Na3AlF6 (P21/c) by B3LYP (remark: of the electrons alone, at long wavelengths) -> refractive index 1.34, birefringence 0.00157 [expt.: refractive index 1.3389 (cryolite, monoclinic, at 589 nm), size of the birefringence 0.001 (cryolite, monoclinic, at 589 nm, maximum birefringence)]
MnPt (P4/mmm) by PET-OMATPES (a learned potential that was trained on r²SCAN), at its own relaxed structure and not DFT's -> volume 15 Å³/atom [expt.: volume 13.79 Å³/atom (diffraction)]
triclinic zinc molybdate by HSE -> formation energy -1.8 eV/atom [expt.: formation enthalpy -1139.7 kJ/mol]
cubic Cs$_{2}$SnI$_{6}$ (cesium tin(IV) iodide) (Fm-3m) by optB88-vdW -> lattice constant a 11.660 Å [expt.: a = 11.534 Å (10 K, time-of-flight neutron powder diffraction)]
monoclinic NaSmP$_{2}$S$_{6}$ (P2$_{1}$/c), on the r2SCAN structure by an optimally tuned hybrid (remark: 4f levels left out) -> calculated least direct gap 4.58 eV
stibnite antimony trisulfide by PBE0 -> volume 26 Å³/atom [expt.: volume 24.30 Å³/atom (diffraction)]
trigonal EuZn$_{2}$P$_{2}$ (P-3m1) by optB86b-vdW -> volume 19 Å³/atom
pyrite FeS2 (Pa-3) by rev-vdW-DF2 -> volume 13 Å³/atom [expt.: volume 13.24 Å³/atom (diffraction)]
orthorhombic Na$_{2}$Ga$_{2}$GeS$_{6}$ (Fdd2) by revPBE+D3 -> formation energy -0.9 eV/atom
olivine cobalt orthosilicate by r²SCAN+D4 -> calculated least direct gap 1.20 eV
monoclinic K$_{2}$Mo$_{3}$O$_{10}$ (potassium trimolybdate) (C2/c) by B3LYP -> volume 18 Å³/atom [expt.: volume 16.02 Å³/atom (diffraction)]
zinc-blende CdTe (F-43m) by HSE -> electronic permittivity 7.08 [expt.: electronic permittivity 7.2 (optical dielectric constant)]